DFT results

## rhombohedral indium gallium aluminum phosphide In2Ga4AlP7 in R3m, #160
hybrid DFT (HSE06) results
calculated direct band gap: 2.013 eV

## monoclinic C6H14N8NiO2 in P21/c, #14, under an applied pressure of 4 GPa
SCAN results
calculated direct band gap: 1.596 eV

## monoclinic C12H6N2O2S2 in P21/c, #14, under an applied pressure of 4 GPa
r²SCAN+D3(BJ) results
calculated direct band gap: 0.986 eV

## monoclinic Bi2IS4Y in C2/m, #12
DFT (r2SCAN) results
remark: doubtful: it relaxed to a cell whose proportions differ from the given one's by over 8%
calculated direct band gap: 1.742 eV

## chalcopyrite cadmium germanium phosphide, +1.5% (001) biaxial strain
M06-SX results
calculated direct band gap: 1.691 eV
observed: unstrained CdGeP2 (I-42d): band gap = 1.8 eV

## BaH4O2Br2 in C2/m, on the lattice of SrH4O2Br2
DD-RSH-CAM results
calculated direct band gap: 8.425 eV

## orthorhombic Al4As6Ga3Sb in Imm2, #44
DFT-PBEsol results
calculated direct band gap: 0.699 eV

## SSe3SnZr, 2D slab, uniaxial strain εyy = +2%, y in-plane and ⊥ shortest lattice vector
hybrid DFT (HSE06) results
calculated direct band gap: 1.403 eV